crystal	space group	system	observed	method	result
K2AgBr3	No. 164	-	-	LDA	atomic volume 28.0 Å³/atom
WGeTi	C2/m	-	-	r2SCAN+SOC	DOS within ~0.2 eV of EF 0.342 states/eV per atom
double perovskite Ca3WO6	-	-	-	PBE	distance from oxygen to the closest atom in its first coordination shell 1.935 Å; distance from oxygen to the furthest atom in its first coordination sphere 1.955 Å
YPtGa3	No. 119	-	-	LAK	calculated band gap Eg 0.00 eV
cubic perovskite SnHfO3	-	-	-	PBEsol	atomic volume 13.8 Å³/atom
rhombohedral Sb2Se3	No. 166	-	Sb2Se3 (Pnma): volume 26.92 Å³/atom (diffraction)	PBE+D3(BJ)	atomic volume 26.3 Å³/atom
ordered Cd0.75Hg0.25Se	No. 215	-	-	PBEsol	G_VRH 15.20 GPa; VRH Young's modulus 41.59 GPa; c11 64.06 GPa; c12 46.88 GPa; c44 22.27 GPa; Hill-averaged Poisson ratio 0.368
Zn8S7Se	P3m1	at 20 GPa	-	LDA	atomic volume 16.2 Å³/atom
Co4GeSi3	R3	-	-	LDA	E_f -0.63 eV per atom
L12 PdCu3	No. 221	relaxed from Pm-3m	-	PET-MAD-S 1.6 (machine-learned potential)	E_f -0.10 eV per atom
Hg2Zn4Se3Te3	P3m1	-	-	LDA	lowest ω_opt(Γ) (< 0 if imaginary) 17.21 cm⁻¹
B2 TiRu	-	-1.6% (110) biaxial strain	unstrained TiRu (Pm-3m): volume 14.47 Å³/atom (diffraction)	PBEsol	atomic volume 13.9 Å³/atom
rhombohedral BaTiO3	No. 160	-	BaTiO3 (tetragonal, P4mm): smallest direct gap 3.13 eV (single crystal, 298 K, from k^2 extrapolation, optical absorption edge)	BLYP	calculated Eg (direct) 3.300 eV
RbGeBrI2	No. 8	-	-	PBE	atomic volume 44.5 Å³/atom
A15 Cr3Pt	No. 223	P42/mmc before relaxation	-	r2SCAN	DOS within ~0.2 eV of EF 1.456 states/eV per atom; energy difference ΔE with respect to the P63/mmc phase -4.03 meV/atom
TaVSe2S2	-	atomically thin sheet	-	PBEsol	average nearest-neighbour interatomic distance 2.417 Å; thickness d from the bottommost to the topmost atom 3.154 Å; unit-cell edge length a 3.317 Å; unit-cell parameter b 5.746 Å; average nearest-neighbor distance at the 6-coordinate V site 2.431 Å